Calculated properties

With HSEsol, we obtain for manganese tungstate in P2/c a compression modulus of 147 GPa. In experiments on it, the bulk modulus is 131 GPa (single crystal, high-pressure single-crystal diffraction of Macavei and Schulz).
With DFT-PBEsol, we obtain for HgCl2 in Pnma (remark: it relaxed far from the starting structure) an average volume per atom of 28.1 Å^3/atom. Experiment gives it a volume of 27.37 Å³/atom (diffraction).